Cu-In-Sn compound Cu10InSn (space group #12) by DFT-LDA -> volume 12.7 Å³/atom
BaCF (space group #12) by PET-MAD-S 1.6 (machine-learned potential) -> volume 21.5 Å³/atom
MnIr3 (space group P4/mmm) by DFT (PBEsol) (remark: not the ground state) -> volume 13.4 Å³/atom
Mo-Ta-W compound MoTa2W3 (space group #35) by DFT-LDA -> volume 16.0 Å³/atom
CeIrCoO6 (cerium iridium cobalt oxide) (space group #149) by MACE-MPA-0 (machine-learned potential) -> volume 12.3 Å³/atom
Mg-Au-Ga compound Mg2Au2Ga (space group #12) by HSEsol -> volume 18.5 Å³/atom
Sc-Ru-Co compound Sc2RuCo (space group #123) by SevenNet-0 (machine-learned potential) -> volume 16.0 Å³/atom
dolomite-type BaB2SnO6, under biaxial strain of -0.5% in the (0001) plane by DFT (PBEsol) -> volume 12.8 Å³/atom
GaAl6N3As4 (space group C2/m) by DFT (PBEsol) -> volume 15.2 Å³/atom
h-TiAl2 by r2SCAN meta-GGA -> volume 15.7 Å³/atom [measured: volume = 16.09 Å³/atom (diffraction)]
InN (indium nitride) (space group #216) by PET-OMAD-S (machine-learned potential) -> volume 15.5 Å³/atom [measured: InN (P63mc): volume = 15.39 Å³/atom (diffraction)]
NbP2 (niobium phosphide) (space group #12), under biaxial strain of -1% in the (001) plane by PET-OMat-S (machine-learned potential) -> volume 16.1 Å³/atom
Ba-La-Pt-Bi compound BaLaPt2Bi2 (space group #164) by optPBE-vdW -> volume 29.8 Å³/atom
Rb2TiCl2Br4 (space group #12) by DFT (PBEsol) -> volume 29.7 Å³/atom
Mg3BN3 (space group P63/m) by DFT (PBEsol) -> volume 10.1 Å³/atom [measured: Mg3BN3 (P63/mmc): volume = 12.46 Å³/atom (diffraction)]
LaCuSb (space group I41md) by r2SCAN meta-GGA -> volume 24.9 Å³/atom
GaB2NAs2 (space group #156), at a pressure of 1.5 GPa by DFT (PBEsol) -> volume 12.9 Å³/atom
Ti4N2PAs (space group #187) by MACE-MPA-0 (machine-learned potential) -> volume 12.5 Å³/atom
V4Se4Br3Cl (space group #8) by HSE06+D3(BJ) -> volume 21.3 Å³/atom
Tl2ZrCl4IBr (space group Cm) by DFT (PBEsol) -> volume 30.6 Å³/atom
Ti-Pt-Ga compound TiPt2Ga (space group #194) by r2SCAN meta-GGA -> volume 16.0 Å³/atom
Zr2CB (space group #51) by BEEF-vdW -> volume 13.9 Å³/atom
GaAl4AsSb4 (space group R3m) by DFT (PBEsol) -> volume 27.9 Å³/atom
TaNiGe (tantalum nickel germanide) (space group #186) by HSE06 hybrid DFT -> volume 14.3 Å³/atom
LuSeF (space group #63) by PET-MAD-S 1.6 (machine-learned potential) -> volume 20.4 Å³/atom
KLi2As (potassium lithium arsenide) (space group #59) by PBEsol+D3 -> volume 22.0 Å³/atom
Ta-Ni-Al compound TaNi6Al (space group #123) by BEEF-vdW -> volume 12.0 Å³/atom
Nb-Pd compound NbPd3 (space group #194) by r2SCAN meta-GGA -> volume 15.3 Å³/atom [measured: NbPd3 (I4/mmm): volume = 14.90 Å³/atom (diffraction)]
In4GaAsSb4 (space group #160) by PET-OMat-S (machine-learned potential) -> volume 33.9 Å³/atom
Pd-Ni-In compound Pd2Ni3In3 (space group #189) by SOGGA11 -> volume 17.3 Å³/atom
BaPt2As (barium platinum arsenide) (space group #122), uniaxial [110] strain of -1% by OFR2 -> volume 27.0 Å³/atom
Ti2NbSi2 (titanium niobium silicide) (space group #127) by DFT (PBEsol) -> volume 15.0 Å³/atom